Calculated properties

Task: estimate the r²SCAN result for orthorhombic ZrO2 (No. 60).
Answer: volume per atom 12.4 Å³ per atom
When ZrO2 (P21/c) is measured, the volume is 11.73 Å³/atom (298 K, diffraction).

Task: estimate the r²SCAN result for Cs3Pt2Ge2Br (Cmcm).
Answer: volume per atom 37.4 Å³ per atom

Q: What does r²SCAN give for Mg2Ru2Sn (I4/mmm)?
A: The volume per atom is 16.6 Å³ per atom.

Q: What does r2SCAN+rVV10 give for tetragonal Zr3Cs2O7 (No. 113)?
A: The volume per atom is 22.4 Å³ per atom.

Task: estimate the r2SCAN+rVV10 result for RbW4S8 (P-6m2).
Answer: volume per atom 23.3 Å³ per atom

Task: estimate the r2SCAN+rVV10 result for orthorhombic CsAsO2 (No. 19).
Answer: volume per atom 23.2 Å³ per atom

Task: estimate the r2SCAN+U result for LiNiF2 (C2/m).
Answer: volume per atom 10.4 Å³ per atom

Task: estimate the r2SCAN+rVV10 result for tetragonal WCu2Se4 (No. 111).
Answer: volume per atom 23.9 Å³ per atom